We ran isotropic Eliashberg theory in r²SCAN on B2 OsTi (#221) and found that its r2SCAN superconducting transition temperature from isotropic Eliashberg theory is 0.0 K. When it is measured, the superconducting temperature is 0.46 K (B2).
We ran isotropic Eliashberg theory in r²SCAN on orthorhombic scandium digermanide (#63) and found that its r2SCAN superconducting transition temperature from isotropic Eliashberg theory is 1.2 K. In the lab, it shows a superconducting temperature of 1.3 K.
When tetragonal lanthanum ruthenium gallium boride LaRu2Ga2B (#123) is calculated with isotropic Eliashberg theory in r²SCAN, the r2SCAN superconducting transition temperature from isotropic Eliashberg theory is 0.0 K.
We ran isotropic Eliashberg theory in r²SCAN on tetragonal lanthanum iridium germanide LaIrGe (#109) and found that its r2SCAN superconducting transition temperature from isotropic Eliashberg theory is 0.0 K. When it is measured, the superconducting temperature is 1.64 K (tI12 (LaPtSi)).